CdCN2 (C2/m) by GGA-PBEsol → shear modulus (Hill average) 24.26 GPa, Young's modulus (Hill average) 67.24 GPa, Poisson's ratio (Hill average) 0.386, longitudinal speed of sound in a polycrystal 5.202 km/s, transverse speed of sound in a polycrystal 2.242 km/s, elastic Debye temperature 319.8 K
RhCu3 (Pmmm) by PET-OMat-S (machine-learned potential) → shear modulus (Hill average) 46.05 GPa, Young's modulus (Hill average) 126.6 GPa, Poisson's ratio (Hill average) 0.375, longitudinal speed of sound in a polycrystal 4.859 km/s, transverse speed of sound in a polycrystal 2.173 km/s, elastic Debye temperature 314.5 K
BeOsSn (I4mm) by MACE-MPA-0 (machine-learned potential) → shear modulus (Hill average) 91.07 GPa, Young's modulus (Hill average) 240.2 GPa, elastic constant C11 308.3 GPa, elastic constant C12 178.3 GPa, elastic constant C13 166.0 GPa, elastic constant C33 353.3 GPa
TiPdAl5 (P4/mmm) by SevenNet-0 (machine-learned potential) → shear modulus (Hill average) 24.66 GPa, Young's modulus (Hill average) 68.69 GPa, elastic constant C11 148.7 GPa, elastic constant C12 74.20 GPa, elastic constant C13 95.22 GPa, elastic constant C33 132.3 GPa
Mg3BN3 (P4/mmm) by optB88-vdW → shear modulus (Hill average) 55.28 GPa, Young's modulus (Hill average) 142.2 GPa, elastic constant C11 271.1 GPa, elastic constant C12 9.04 GPa, elastic constant C13 44.38 GPa
Y3CuPd2In3 (P-6) by PET-MAD-S 1.6 (machine-learned potential) → shear modulus (Hill average) 33.45 GPa, Young's modulus (Hill average) 87.91 GPa, highest zone-centre vibration of the computed cell 167.2 cm⁻¹, energy of mixing from YCuIn and YPdIn in the P-62m structure 5.732 meV/atom, Poisson's ratio (Hill average) 0.314, longitudinal speed of sound in a polycrystal 4.034 km/s
TiNb2Sb (P42/mmc) by MACE-MPA-0 (machine-learned potential) → shear modulus (Hill average) 85.38 GPa, Young's modulus (Hill average) 219.9 GPa, elastic constant C11 302.1 GPa, elastic constant C12 98.81 GPa, elastic constant C13 112.0 GPa, elastic constant C33 306.3 GPa
GaAl2AsBi2 (P3m1) by GGA-PBEsol → shear modulus (Hill average) 24.63 GPa, Young's modulus (Hill average) 63.24 GPa, elastic constant C11 83.46 GPa, elastic constant C12 35.16 GPa, elastic constant C13 24.53 GPa, elastic constant C33 104.2 GPa
Cd4ZnS5 (R3m) by SevenNet-l3i5+D3(BJ) (machine-learned potential) → shear modulus (Hill average) 14.15 GPa, Young's modulus (Hill average) 39.43 GPa, elastic constant C11 82.83 GPa, elastic constant C12 50.45 GPa, elastic constant C13 47.38 GPa, elastic constant C33 101.8 GPa
YInCu2O4 (R-3m), 1/1 superlattice by GGA-PBEsol → shear modulus (Hill average) 34.29 GPa, Young's modulus (Hill average) 94.64 GPa, elastic constant C11 180.8 GPa, elastic constant C12 76.02 GPa, elastic constant C13 102.7 GPa, elastic constant C33 309.7 GPa
LiMgZrAu (F-43m) by PET-MAD-S 1.6 (machine-learned potential) → shear modulus (Hill average) 38.73 GPa, Young's modulus (Hill average) 101.2 GPa, elastic constant C11 114.8 GPa, elastic constant C12 73.59 GPa, elastic constant C44 58.97 GPa, Poisson's ratio (Hill average) 0.307
Ba3CaN2O (P4/mmm) by SevenNet-0 (machine-learned potential) (remark: doubtful: the cell is unstable against strain in DFT) → shear modulus (Hill average) 20.51 GPa, Young's modulus (Hill average) 54.69 GPa, elastic constant C11 76.91 GPa, elastic constant C12 37.96 GPa, elastic constant C13 42.96 GPa, elastic constant C33 94.14 GPa
Ti2RhPtGe2 (P-6m2) by PET-OMat-S (machine-learned potential) → shear modulus (Hill average) 47.14 GPa, Young's modulus (Hill average) 128.9 GPa, elastic constant C11 288.8 GPa, elastic constant C12 151.9 GPa, elastic constant C13 109.2 GPa, elastic constant C33 190.6 GPa
Sr2Zn3NiSi4N2 (C222) by PET-OMat-S (machine-learned potential) → shear modulus (Hill average) 40.20 GPa, Young's modulus (Hill average) 104.5 GPa, highest zone-centre vibration of the computed cell 991.9 cm⁻¹, energy of mixing from SrNi2Si2N and SrZn2Si2N in the I4/mmm structure -8.774 meV/atom, Poisson's ratio (Hill average) 0.300, longitudinal speed of sound in a polycrystal 5.456 km/s
RbZnSb (P-6m2) by PET-OMat-S (machine-learned potential) → shear modulus (Hill average) 15.87 GPa, Young's modulus (Hill average) 38.58 GPa, elastic constant C11 70.21 GPa, elastic constant C12 17.51 GPa, elastic constant C13 3.81 GPa, elastic constant C33 32.27 GPa
Ti2NbCuAl4 (Pmmm) by SevenNet-0 (machine-learned potential) → shear modulus (Hill average) 24.11 GPa, Young's modulus (Hill average) 67.83 GPa, Poisson's ratio (Hill average) 0.407, longitudinal speed of sound in a polycrystal 5.682 km/s, transverse speed of sound in a polycrystal 2.253 km/s, elastic Debye temperature 303.3 K
Y3PdNiCuAl3 (P-6) by PET-OMat-S (machine-learned potential) → shear modulus (Hill average) 26.12 GPa, Young's modulus (Hill average) 71.08 GPa, elastic constant C11 123.5 GPa, elastic constant C12 47.68 GPa, elastic constant C13 82.58 GPa, elastic constant C33 92.78 GPa
Sc2TeSe3 (P1) by PET-OMat-S (machine-learned potential) → shear modulus (Hill average) 21.11 GPa, Young's modulus (Hill average) 52.47 GPa, highest zone-centre vibration of the computed cell 271.4 cm⁻¹, energy of mixing from ScSe2 and ScTe2 in the C2/m structure 10.49 meV/atom, Poisson's ratio (Hill average) 0.242, longitudinal speed of sound in a polycrystal 3.618 km/s
chalcopyrite CuInTe2 by PET-OMAD-S (machine-learned potential) → shear modulus (Hill average) 18.21 GPa, Young's modulus (Hill average) 48.56 GPa, elastic constant C11 62.57 GPa, elastic constant C12 41.10 GPa, elastic constant C13 41.37 GPa, elastic constant C33 63.34 GPa [experiment: Young's modulus 64 GPa (chalcopyrite, ultrasound)]
Ba3Ag2Cd2As4 (P-3m1) by r²SCAN → shear modulus (Hill average) 31.09 GPa, Young's modulus (Hill average) 77.37 GPa, elastic constant C11 104.2 GPa, elastic constant C12 32.94 GPa, elastic constant C13 26.98 GPa, elastic constant C33 77.47 GPa
Ti4Pt (R-3m) by PET-OMat-S (machine-learned potential) → shear modulus (Hill average) 49.73 GPa, Young's modulus (Hill average) 132.1 GPa, elastic constant C11 191.8 GPa, elastic constant C12 108.8 GPa, elastic constant C13 78.59 GPa, elastic constant C33 238.8 GPa
Cd4Se2STe (Pm) by Stillinger-Weber (force field) → shear modulus (Hill average) 29.17 GPa, Young's modulus (Hill average) 73.68 GPa, highest zone-centre vibration of the computed cell 343.4 cm⁻¹, energy of mixing from Cd4Se3Te and Cd4S3Te in the Pm structure 5.335 meV/atom, Poisson's ratio (Hill average) 0.263, longitudinal speed of sound in a polycrystal 4.022 km/s
InGa2AlSb4 (Amm2) by GGA-PBEsol → shear modulus (Hill average) 26.03 GPa, Young's modulus (Hill average) 66.29 GPa, Poisson's ratio (Hill average) 0.273, Vickers hardness (empirical estimate) 3.931 GPa, longitudinal speed of sound in a polycrystal 3.973 km/s, transverse speed of sound in a polycrystal 2.219 km/s
Fe3Al2Ge (P-3m1) by PET-OMat-S (machine-learned potential) → shear modulus (Hill average) 90.37 GPa, Young's modulus (Hill average) 230.9 GPa, elastic constant C11 312.3 GPa, elastic constant C12 114.0 GPa, elastic constant C13 92.95 GPa, elastic constant C33 332.7 GPa
MgZn5TeSSe4 (Cm) by MACE-MPA-0+D3(BJ) (machine-learned potential) → shear modulus (Hill average) 21.59 GPa, Young's modulus (Hill average) 57.71 GPa, highest zone-centre vibration of the computed cell 346.6 cm⁻¹, energy of mixing from MgZn5S2Se4 and MgZn5Te2Se4 in the Cm structure 18.28 meV/atom, Poisson's ratio (Hill average) 0.337, longitudinal speed of sound in a polycrystal 4.263 km/s
LiZnH3 (R-3c) by MACE-MPA-0 (machine-learned potential) → shear modulus (Hill average) 19.47 GPa, Young's modulus (Hill average) 48.10 GPa, highest zone-centre vibration of the computed cell 1573 cm⁻¹, Poisson's ratio (Hill average) 0.235, longitudinal speed of sound in a polycrystal 4.663 km/s, transverse speed of sound in a polycrystal 2.743 km/s
Rh3Pd3Zn3In2Ga (Cmm2) by PET-OMat-S (machine-learned potential) → shear modulus (Hill average) 43.57 GPa, Young's modulus (Hill average) 118.7 GPa, highest zone-centre vibration of the computed cell 211.4 cm⁻¹, Poisson's ratio (Hill average) 0.362, longitudinal speed of sound in a polycrystal 4.448 km/s, transverse speed of sound in a polycrystal 2.070 km/s
ScNi2B2 (C2/c) by MACE-MPA-0 (machine-learned potential) → shear modulus (Hill average) 71.81 GPa, Young's modulus (Hill average) 187.2 GPa, Poisson's ratio (Hill average) 0.304, longitudinal speed of sound in a polycrystal 6.760 km/s, transverse speed of sound in a polycrystal 3.589 km/s, elastic Debye temperature 537.6 K
GaAsSiTe (P3m1) by rev-vdW-DF2 → shear modulus (Hill average) 20.02 GPa, Young's modulus (Hill average) 49.28 GPa, elastic constant C11 99.99 GPa, elastic constant C12 22.27 GPa, elastic constant C13 18.13 GPa, elastic constant C33 23.84 GPa
TaAs (I41md) by r²SCAN → shear modulus (Hill average) 104.1 GPa, Young's modulus (Hill average) 263.7 GPa, elastic constant C11 323.9 GPa, elastic constant C12 151.8 GPa, elastic constant C13 121.0 GPa, elastic constant C33 273.0 GPa
YVO4 (I41/amd) by GGA-PBEsol → shear modulus (Hill average) 50.70 GPa, Young's modulus (Hill average) 135.5 GPa, elastic constant C11 248.2 GPa, elastic constant C12 50.73 GPa, elastic constant C13 87.22 GPa, elastic constant C33 316.0 GPa [experiment: Young's modulus 133 GPa, C11 244.5 GPa (zircon, 300 K, ultrasonic), C12 48.9 GPa, C13 81.2 GPa, C33 313.7 GPa (zircon, 300 K, ultrasonic)]
V6PdSi (Pm-3) by PET-OMAD-S (machine-learned potential) → shear modulus (Hill average) 90.40 GPa, Young's modulus (Hill average) 235.1 GPa, elastic constant C11 342.2 GPa, elastic constant C12 123.5 GPa, elastic constant C44 79.59 GPa, Poisson's ratio (Hill average) 0.300